Computed values

According to DFT-LDA, hexagonal S₂SnZn (P6̄m2) has a volume of 25.9 Å³ per atom.
According to PET-OMat-S+D3(BJ) (machine-learned potential), trigonal Hg₃SeTe₂ (P3m1) has a volume of 33.3 Å³ per atom.
According to DFT-LDA, VTiC2 (R-3m) has a volume of 9.1 Å³ per atom.
According to PET-OMAD-S (machine-learned potential), rhombohedral ordered Ta₀.₅Nb₀.₅Si (R3̄m) has a volume of 16.6 Å³ per atom.
At the SevenNet-l3i5 (machine-learned potential) level, cubic ErMo₄Nb (F4̄3m) (uniaxial [110] strain of -1%) shows a volume of 18.1 Å³ per atom.
At the DFT-LDA level, orthorhombic BiO₄Re (Cmcm) (uniaxial [001] strain of -1%) shows a volume of 13.0 Å³ per atom. Experiment gives unstrained BiO4Re (Cmcm) a volume of 13.20 Å³/atom (diffraction).
According to revPBE, monoclinic Te (C2/m) has a volume of 33.8 Å³ per atom. Experiment gives Te (P3121) a volume of 34.00 Å³/atom (diffraction).
According to DFT (PBE), SrFe2AuGe (P4/nmm) has a volume of 19.2 Å³ per atom.
At the DFT (PBEsol) level, hexagonal BrNi₂P (P6̄m2) shows a volume of 14.7 Å³ per atom.
According to DFT (PBE), YAlO3 (R-3c) has a volume of 10.4 Å³ per atom. In experiments on YAlO3 (P63/mmc), the volume is 12.34 Å³/atom (diffraction).
At the optB88-vdW level, cubic Cs (Im3̄m) shows a volume of 104.2 Å³ per atom. As measured, Cs (Im-3m) has a volume of 111.66 Å³/atom (78 K, diffraction).
According to MACE-MPA-0 (machine-learned potential), tetragonal As₂Ni₂Sr (I4/mmm) (+2.4% equibiaxial strain in (001)) has a volume of 18.3 Å³ per atom.